Simulation summary

Compound; Symmetry; Case; Method; Remark; Result; measured
Ti3AgCu4; Pmm2; neutral Cu vacancy (next to 4 Cu and 8 Ti), 32-atom cell; r2SCAN meta-GGA; -; "mean outward relaxation of the nearest neighbours around the defect -0.025 Å; largest displacement of a host atom 0.184 Å"; -
ordered Sr1.25Ca0.75Si; Pm; neutral vacant strontium site (VSr) (site 1 of 5), 24-atom cell, from the pure elements; MACE-MPA-0+D3(BJ) (machine-learned potential); -; formation enthalpy 2.4 eV; -
NbSe2 (niobium(IV) selenide); P6_3/mmc; sulfur substituting for selenium (SSe) (site 2 of 2), 1 in 32; GFN1-xTB (tight binding); doubtful: it relaxed to a cell whose proportions differ from the given one's by over 8%; density of electronic states g(E) within roughly 0.4 eV on either side of the Fermi level 0.983 states/eV per atom; -
BeMgP4Pb2; I-4; -; DFT-LDA; doubtful: it includes the strain energy of another functional's geometry; ΔHf -0.1 eV per atom; -
MoMnCo2; P4/mmm; -; PBEsol+DMFT; -; "largest local d moment surviving at long times in the paramagnet 1.348 Bohr magnetons; max. instantaneous d moment 2.414 Bohr magnetons"; -
CoGe2Y; Cmcm; -; HSE06 hybrid DFT; -; density of electronic states g(E) within roughly 0.2 eV on either side of the Fermi level 0.331 states/eV per atom; -
CoRuSi2Ta2; R-3m; (11-20) facet, 5.9 Å film; BEEF-vdW; -; density of electronic states g(E) within roughly 0.2 eV on either side of the Fermi level 0.861 states/eV per atom; -
UCuGe; P-6m2; -; optPBE-vdW; -; "density of electronic states g(E) within roughly 0.2 eV on either side of the Fermi level 2.249 states/eV per atom; average band velocity magnitude at EF 0.885 10⁵ m/s; spin polarization near the Fermi level 74.70 %; maximum spin magnetic moment on a single atom 2.264 Bohr magnetons"; -
RbSTl; P3m1; (11-20) facet, 8.6 Å film; HSE06 hybrid DFT; -; EA 1.6 eV; -
GeMoRu; -; film, in (11-20) orientation,, about 8 Å thick (on the ordered crystal's own axes), with W for the outermost Ru; HSE06 hybrid DFT; -; work function Φ 4.7 eV; -
CrV3; P4/mmm; (110) facet, 6.2 Å film; DFT (PBEsol); -; density of electronic states g(E) within roughly 0.2 eV on either side of the Fermi level 1.473 states/eV per atom; -
AsOPTi6; Cm; -; DFT (PBEsol); -; atomic volume 14 Å3/atom; -
ordered Sn0.4375Ge0.375Si0.1875; P3m1; neutral vacant tin site (VSn) (site 7 of 7), 48-atom cell; HSE06 hybrid DFT; -; density of electronic states g(E) within roughly 0.4 eV on either side of the Fermi level 0.136 states/eV per atom; -
As3Ga3Y10; P-62m; hafnium substituting for yttrium (HfY) (8-fold site), 5% Hf; DFT (PBEsol); -; density of electronic states g(E) within roughly 0.4 eV on either side of the Fermi level 0.798 states/eV per atom; -
ordered Ga0.375Al0.625P; Amm2; -; r2SCAN meta-GGA; -; "cell parameter a 3.868 Å; b-axis lattice constant 7.736 Å; lattice constant c 21.87 Å"; -
ClO3PbV; Pnma; (001) facet, 3.6 Å film; DFT (PBEsol); -; EA 4.9 eV; -
NiPtSb4; P2/m; (110) facet, 9.5 Å film; DFT (PBEsol); -; E_surf 0.7 J/m²; -
ordered HfSe1.25Te0.75; Pm; freestanding sheet, 1 layer; N12-SX; -; calculated minimum direct band gap 0.633 eV; -
AsCuLi2; P-3m1; sodium substituting for lithium (NaLi), 1 in 36; r2SCAN meta-GGA; -; density of electronic states g(E) within roughly 0.4 eV on either side of the Fermi level 0.061 states/eV per atom; -
hcp Ag; P63/mmc; -; r2SCAN meta-GGA; -; atomic volume 17 Å3/atom; volume = 17.81 Å³/atom (diffraction)
Na2SnF6 (sodium hexafluorostannate(IV)); P-31m; lead substituting for sodium (PbNa), 1 in 6; r2SCAN+rVV10; -; ΔE_sub 4.5 eV; -
BN3Zr4; Pm-3m; neutral vacant boron site (VB), 32-atom cell, from the pure elements; r2SCAN meta-GGA; -; formation enthalpy 0.8 eV; -
SrRuSb2; P4/nmm; (100) surface, 6.5 Å film; r2SCAN meta-GGA; -; work function Φ 3.5 eV; -
FrAt (francium astatide); Pm-3m; (110) facet, 13.2 Å film; DFT (PBEsol); -; calculated Eg 2.4 eV; -